Computed values

| compound | space group | system | functional | remark | result | lab value |
|---|---|---|---|---|---|---|
| In₄BAs₄Sb | No. 160 | - | PBEsol | without LO-TO splitting | highest phonon wavenumber at q = 0 (without LO–TO splitting) 602 cm^-1 | - |
| NiAs-type BaO | - | ε_biax = -2% in the (101̄0) plane | B3PW91 | - | calculated smallest direct gap 4.160 eV | unstrained BaO (NaCl type, Fm-3m): smallest direct gap 3.98 eV (single crystal, 2 K, direct gap at X point) |
| Au3GeBi2 | I4/mmm | - | SevenNet-0 (machine-learned potential) | doubtful: it relaxed to a cell whose proportions differ from the given one's by over 8% | volume 24.2 A^3/atom | - |
| Ge | P-62m | - | HSE06 | doubtful: differences from other cells or methods may come from unequal k-meshes, smearings or other settings | density of electronic states g(E) within roughly 0.2 eV on either side of the Fermi level 0.413 states/eV per atom | - |
| Ca4SnAs7 | Cm | - | SevenNet-l3i5 (machine-learned potential) | - | largest normal-mode wavenumber at the simulation cell's Brillouin-zone center 199.9 cm^-1; ΔH_mix relative to CaSn₂ (Cmcm) and CaAs₂ (Cmcm) -7.265 meV/atom | - |
| BaSe₂ | No. 12 | - | optPBE-vdW | - | volume 32.0 A^3/atom | BaSe2 (C2/c): volume 33.10 Å³/atom (diffraction) |
| 1T-NbSe₂ | No. 164 | at p = 8 GPa | r²SCAN+D3(BJ) | - | volume 19.3 A^3/atom | NbSe2 (P-6m2) at ambient pressure: volume 22.24 Å³/atom (diffraction) |
| CrCo₅ | No. 189 | - | RPA@PBEsol | doubtful: it includes the strain energy of another functional's geometry | enthalpy of formation 0.09 eV/atom | - |
| Rb₂I₂BrCl | No. 8 | under +3.38% shear between [001] and [010] | r2SCAN | - | lowest optical-branch frequency at the BZ center (negative for an imaginary mode) 23.12 cm^-1; mean electronic dielectric constant ε_∞ 3.151; n_∞ (orientational average) 1.775 | - |
| AgBiOSe | P4/nmm | +3% biaxial strain in the (110) plane | HSE06 | - | calculated bandgap energy 1.05 eV | unstrained AgBiOSe (P4/nmm): band gap 0.95 eV (powder, diffuse reflectance) |
| YNiBi | P63/mmc | - | HSE06 | - | isotropic shear modulus μ (Hill approximation) 30.90 GPa; VRH-averaged elastic modulus E 82.79 GPa; stiffness matrix element C11 147.1 GPa; stiffness matrix element C12 105.9 GPa; stiffness matrix element C13 52.25 GPa; stiffness matrix element C33 100.4 GPa | - |
| ZrPd₂Au | No. 139 | - | AM05 | - | volume 16.3 A^3/atom | - |
| Ga₂NAs | No. 160 | at p = 6 GPa | HSE06 | - | density of electronic states g(E) within roughly 0.2 eV on either side of the Fermi level 0.087 states/eV per atom | - |
| Sr₂BiSbO₆ | No. 148 | - | vdW-DF3-opt2 | doubtful | harmonic mean of the directional hole effective masses 1.307 m_e | - |
| two-layer pseudowollastonite (CaSiO₃) | - | -1.2% [001] uniaxial strain | PET-MAD-S 1.6+D3(BJ) (machine-learned potential) | - | volume 13.0 A^3/atom | unstrained CaSiO3 (C2/c): volume 13.27 Å³/atom (diffraction) |
| Cu₂ZrCl₆ | No. 146 | - | r²SCAN+D3(BJ) | - | lowest optical-branch frequency at the BZ center (negative for an imaginary mode) 55.47 cm^-1 | - |